Q: What does PET-OMAD-S+D3(BJ) (machine-learned potential) give for chalcopyrite cadmium tin arsenide?
A: The wavenumber of the lowest-lying optical phonon at the Brillouin zone centre (negative if imaginary) is 39.80 cm-1.

Q: What does DFT-r2SCAN give for TaWN2 (P-6, hexagonal) (remark: doubtful)?
A: The electrical resistivity at 300 K is 111.4 μΩ cm.

Q: What does rVV10 give for 1T-TiTe2 (P-3m1) (+0.5% uniaxial strain along [1-100]) (remark: without LO-TO splitting)?
A: The highest optical phonon frequency at Γ is 250 cm-1.

Q: What does GW (G0W0 from PBE) give for NaNCO (R3m, rhombohedral) (under an applied pressure of 5 GPa)?
A: The computed band-gap energy is 7.81 eV.

Q: What does r²SCAN+SOC give for Hg5Se3Te2 (C2/m, monoclinic) (remark: doubtful: it includes the strain energy of another functional's geometry)?
A: The E_f is -0.12 eV per atom.

Q: What does DFT-r2SCAN give for Li2TaNb5O16 (P1)?
A: The E_f is -2.89 eV per atom.

Task: estimate the r²SCAN+rVV10 result for lead(II) oxide (P63mc, hexagonal) (remark: without LO-TO splitting).
Answer: highest optical phonon frequency at Γ 505 cm-1

Q: What does DFT-r2SCAN give for ZnAl2SeTe3 (P1, triclinic) (uniaxial strain ∥ [001]: -0.75%)?
A: The static dielectric constant ε0 is 9.4.

Task: estimate the PET-OMat-S (machine-learned potential) result for Mg4CuAl (I422, tetragonal).
Answer: maximum zone-centre phonon frequency ω_max of the modelled cell 314.1 cm-1

Task: estimate the DFT-HSE06 result for Ti3In (Fmmm, orthorhombic).
Answer: V/N 17.9 Å3/atom

Task: estimate the GAM result for YNi4Al (Cmmm).
Answer: density of electronic states g(E) within roughly 0.2 eV on either side of the Fermi level 0.581 states/eV per atom

Task: estimate the DFT-r2SCAN result for Pb2SeS3 (Fmm2, orthorhombic).
Answer: mass density 6.603 g/cm^3, mean nearest-neighbour distance 2.464 Å, lattice constant a 7.617 Å, b-axis lattice constant 8.824 Å, c lattice constant 8.823 Å and average Se nearest-neighbor distance 2.224 Å

Task: estimate the PET-OMAD-S (machine-learned potential) result for KYTe2 (R3m, rhombohedral).
Answer: V/N 34.5 Å3/atom

Task: estimate the GFN1-xTB (tight binding) result for NiAs-type aluminum arsenide (P63/mmc, hexagonal) (+1.2% equibiaxial strain in (0001)) (remark: doubtful: it relaxed to a cell whose proportions differ from the given one's by over 8%; without LO-TO splitting).
Answer: highest optical phonon frequency at Γ 277 cm-1
Measurements on unstrained AlAs (zinc blende, F-43m) find a highest zone-centre phonon of 363 cm⁻¹ (Raman).

Q: What does MEAM (force field) give for alpha-titanium (-2.4% strain along the [1-100] axis, no transverse cell relaxation)?
A: The energy relative to the unstrained structure is 5.650 meV atom⁻¹ and the uniaxial normal stress (compression negative) is -4.391 GPa.

Task: estimate the DFT-r2SCAN result for Ca2Mg3Au (R-3m) (remark: doubtful).
Answer: density of electronic states g(E) within roughly 0.2 eV on either side of the Fermi level 0.616 states/eV per atom